Calculated properties

When LaAlO3 in Imma is calculated with hybrid DFT (HSE06), the electronic part of the relative permittivity (εel) is 4.18, the n is 2.04, the linear birefringence is 0.014, the sub-bandgap reflectance is 0.118 and the electronic contribution to the polarizability is 6.70 Å³ per formula unit. As measured, LaAlO3 (R-3c) has a refractive index of 2 (at 1240 nm, spectroscopic ellipsometry). As measured, LaAlO3 (phase not stated) has an electronic permittivity of 4.
We ran r2SCAN+U and HSE06 on TiCrGeO6 in P42nm (remark: has imaginary modes) and found that its electronic part of the relative permittivity (εel) is 6.16, its n is 2.48, its linear birefringence is 0.057, its sub-bandgap reflectance is 0.181, its electronic contribution to the polarizability is 13.3 Å³ per formula unit and its maximum polar LO phonon wavenumber is 841 cm⁻¹.
When AgRhF4 in P21/c is calculated with hybrid DFT (HSE06), the electronic part of the relative permittivity (εel) is 3.35, the n is 1.83, the linear birefringence is 0.081, the sub-bandgap reflectance is 0.086 and the electronic contribution to the polarizability is 8.25 Å³ per formula unit.
When Cs2CoF6 (cesium cobalt fluoride) in Fm-3m is calculated with hybrid DFT (HSE06), the electronic part of the relative permittivity (εel) is 2.21, the n is 1.49, the linear birefringence is 0.000, the sub-bandgap reflectance is 0.038 and the electronic contribution to the polarizability is 12.1 Å³ per formula unit.
We ran hybrid DFT (HSE06) on Rb3YF6 (rubidium yttrium fluoride) in Fm-3m and found that its electronic part of the relative permittivity (εel) is 1.91, its n is 1.38, its linear birefringence is 0.000, its sub-bandgap reflectance is 0.026 and its electronic contribution to the polarizability is 12.2 Å³ per formula unit.
We ran DFT (r2SCAN) on Hf2Ni2AlSb (hafnium nickel aluminum antimonide) in I-42d and found that its electronic part of the relative permittivity (εel) is 19.3, its ionic contribution to the dielectric constant is 5.38, its n is 4.39, its linear birefringence is 0.019, its sub-bandgap reflectance is 0.395 and its electronic contribution to the polarizability is 22.0 Å³ per formula unit.
When CrMoO3 (chromium molybdenum oxide) in R-3 is calculated with r2SCAN+U and HSE06, the electronic part of the relative permittivity (εel) is 6.75, the ionic contribution to the dielectric constant is 4.73, the n is 2.60, the linear birefringence is 0.127, the sub-bandgap reflectance is 0.197 and the electronic contribution to the polarizability is 8.47 Å³ per formula unit.
We ran hybrid DFT (HSE06) on Ba2CuF7 in C2/c and found that its electronic part of the relative permittivity (εel) is 2.51, its n is 1.58, its linear birefringence is 0.158, its sub-bandgap reflectance is 0.051 and its electronic contribution to the polarizability is 12.6 Å³ per formula unit.